DFT results

[revPBE] hexagonal PbS [P6_3mc]: volume = 29 Å³ per atom [experiment: PbS (Fm-3m): volume = 25.91 Å³/atom (150 K, diffraction)]
[PBE+D3(BJ)] monoclinic ordered Hf0.75Zr0.25S1.25Se0.75 [Cm], neutral V_Se center (site 1 of 3), 24-atom cell (remark: doubtful: the moment doesn't fit the electron count, so bands are partly filled on this k-mesh): calculated gap between filled and empty levels = 0.000 eV
[PET-OMAD-S (machine-learned potential)] InPbI3 [Cmcm]: formation energy = -0.7 eV per atom
[PBEsol+D3] PbSb2O6-type SrSb2O6 [P-31m], neutral V_Sb center, 27-atom cell, from the pure elements: formation energy = 12.8 eV
[GGA-PBEsol] orthorhombic InB2N3 [Cmc2_1]: mean electron effective mass = 0.74 electron masses
[GGA-PBE] rhombohedral InGaO3 [R-3], neutral In_Ga center, 40-atom cell: mean outward shift of the defect site's first shell of neighbours = 0.118 Å, largest shift of a host atom = 0.154 Å
[GGA-PBE] LaYGeO5 [Pc]: lattice constant a = 9.497 Å, lattice constant b = 7.248 Å, lattice constant c = 7.003 Å, β of the conventional cell = 105.5 °
[GGA-PBE] wurtzite CdTe [P63mc], (10-10) surface, 15.7 Å film: electron affinity = 3.9 eV [experiment: CdTe (F-43m): electron affinity = 4.28 eV (p-type)]
[SevenNet-l3i5+D3(BJ) (machine-learned potential)] alpha-quartz SiO2 [P3221], (0001) surface, 5.5 Å film: surface energy = 2.4 J/m² [experiment: SiO2 (quartz, P3121): mean surface energy = 0.78 J/m² (powder)]
[GGA-PBEsol] MgO [Fm-3m], Bi substituting for Mg, 1 in 16 (remark: doubtful: the moment doesn't fit the electron count, so bands are partly filled on this k-mesh): net spin moment of the cell = 0.593 μB, largest spin moment on one atom = 0.130 μB
[GGA-PBE] hexagonal WTiSi2 [P-6m2]: density of states within about 0.4 eV of the Fermi level = 0.515 states/eV per atom
[r2SCAN meta-GGA] C15 ZrZn2 [Fd-3m], Ag substituting for Zn, 1 in 16: substitution energy = 0.7 eV
[PBE+D3(BJ)] orthorhombic GeAsSe [Pnna], isolated sheet, 1 layer: mean electron effective mass = 0.58 electron masses
[GGA-PBEsol] orthorhombic PtSi [Pnma], Pd substituting for Pt, under -2% of biaxial strain in the (001) plane, 6.25% Pd: density of states within about 0.4 eV of the Fermi level = 0.247 states/eV per atom
[GGA-PBEsol] trigonal ordered CdS0.5Se0.5 [P3m1], neutral V_Cd center (next to 1 S and 3 Se), 32-atom cell, from the pure elements: formation energy = 3.3 eV
[GGA-PBEsol] monoclinic IrCoNi2Si4 [Pm]: lattice constant a = 5.187 Å, lattice constant b = 3.274 Å, lattice constant c = 5.849 Å, density = 8.040 g/cm³, mean distance to the nearest neighbour = 2.294 Å, mean distance from Ir to its 10 nearest neighbours = 2.544 Å
[r2SCAN+rVV10] YAuGe [P63mc], (11-20) surface, 8.8 Å film: work function = 3.9 eV
[GGA-PBEsol] rhombohedral ordered PbZr0.5Ti0.5O3 [R3m]: formation energy = -2.5 eV per atom
[GGA-PBEsol] rhombohedral ordered Sn0.5Si0.5 [R3m]: volume = 27 Å³ per atom
[PBE+D3(BJ)] monoclinic SnMoS4 [Cm]: lattice constant a = 11.40 Å, lattice constant b = 3.355 Å, lattice constant c = 6.252 Å, density = 4.843 g/cm³, mean distance to the nearest neighbour = 2.439 Å, β of the conventional cell = 100.6 °
[DFT-LDA] (11-20) trigonal In3NAs2 surface [P3m1], 6.0 Å film: mean distance to the nearest neighbour = 2.353 Å, distance between the film's outermost nuclei = 4.850 Å, shortest distance between two atoms = 2.061 Å
[MACE-MPA-0 (machine-learned potential)] monoclinic CdBiS2I [C2/m]: elastic Debye temperature = 165.4 K
[PET-OMAD-S (machine-learned potential)] tetragonal ordered AgBr0.5Cl0.5 [P4/mmm]: shear modulus (Hill average) = 8.93 GPa, Young's modulus (Hill average) = 25.34 GPa, energy of mixing from AgBr and AgCl in the Fm-3m structure = 5.645 meV/atom, Poisson's ratio (Hill average) = 0.418, longitudinal speed of sound in a polycrystal = 3.161 km/s, transverse speed of sound in a polycrystal = 1.184 km/s
[GGA-PBEsol] Ta [Im-3m], (110) surface, 11.6 Å film: surface energy = 2.6 J/m² [experiment: Ta (Im-3m): mean surface energy = 2.5 J/m² (solid-vapor, at the melting point)]
[SevenNet-0 (machine-learned potential)] (0001) trigonal SnO2 surface [P3_121], 8.5 Å film: surface energy = 0.4 J/m²
[rSCAN] VAu4 [I4/m], (110) surface, 4.6 Å film: work function = 5.0 eV
[GGA-PBEsol] RuNiAl2 [P4/mmm], Fe substituting for Ni, 12.5% Fe: density of states within about 0.4 eV of the Fermi level = 0.464 states/eV per atom
[Vashishta (force field)] (10-10) WZ InP surface, 10.8 Å film: surface energy = 0.5 J/m² [experiment: InP (F-43m): surface energy = 0.86 J/m² ((110) face, fracture surface energy)]
[DFT-LDA] (0001) hexagonal Pt2Sn3 surface [P6_3/mmc], 6.5 Å film (remark: doubtful: it includes the strain energy of another functional's geometry): surface energy = 1.0 J/m²
[GGA-PBEsol] cubic ZrIn3CN3 [Pm-3m]: calculated band gap = 0.0 eV
[SevenNet-0 (machine-learned potential)] rhombohedral ordered Cs1.5Rb0.5LiInCl6 [R3m]: formation energy = -1.7 eV per atom
[HSE06@PBE] tetragonal Mg2ZrO4 [I-42d], N_O center, 12.5% N (remark: doubtful): calculated widest gap near the Fermi level = 2.553 eV